DFT results

At the DFT-HSE06 level, RbBaLuF₆ [P-6] shows an atomic volume of 16 Å³/atom.

According to PBEsol+DMFT at 600 K with a fixed double counting, Co2Ni3Zn5 [P4/mmm] (double counting: fixed, kelvin: 600) has a percentage of magnetic-ion-derived states at the poorer edge of the DMFT gap Eg, reported as 0 if Eg is zero or set by a wide band of 0.0 %.

According to DFT-PBE, Ge₂VO₆ [P4₂/mnm] has a total magnetic moment per atom of 0.0 Bohr magnetons per atom.

According to PBE+U, LiFe₃O₆ [R3] has a total magnetic moment per atom of 0.3 Bohr magnetons per atom.

According to r²SCAN+U, CaFeO3 [Pnma] has a largest local moment of 3.48 μ_B, a saturation magnetic polarisation Js of 0.87 T, a magnitude of the spin polarisation P at the Fermi energy of 100 % and an energy by which FM order is favored over the best competing order of 15 meV per magnetic atom. Experiment gives it an ordered moment of 3.5 μB (for Fe, the larger of two Fe moments, in a spiral model, at 15 K, by neutron diffraction, on a powder).

At the DFT-r2SCAN level, BaCeO3 [Pm-3m] shows an atomic volume of 18 Å³/atom. Experimentally, BaCeO3 (Pnma) has a volume of 17.11 Å³/atom (diffraction).

At the DFT-r2SCAN level, CoTcSb₂O₆ [R3] shows a calculated bandgap energy of 1.2 eV.

According to r²SCAN+U, RbKCoO₃ [Ama2] has a largest local moment of 2.85 μ_B, a saturation magnetic polarisation Js of 0.00 T and an energy by which FM order is favored over the best competing order of -309 meV per magnetic atom.

At the DFT-r2SCAN level, ordered Mg₀.₅Hg₀.₅F₂ [Cmmm] shows a ρ of 6.07 g/cm³, an E_compound − E_competing phases of 74 meV atom⁻¹ and an E_coh per atom of 3.60 eV atom⁻¹.

At the DFT-r2SCAN level, Rb₂Co₃O₂(SO₄)₂ [C2/m] shows a total magnetic moment per atom of 0.2 Bohr magnetons per atom.

At the DFT-r2SCAN level, EuNbO4 [R-3m] (remark: the magnetic order is undecided) shows a total magnetic moment per atom of 1.0 Bohr magnetons per atom.

At the DFT-r2SCAN level, cubic mercury difluoride shows an atomic volume of 14 Å³/atom. When it is measured, the volume is 14.17 Å³/atom (diffraction).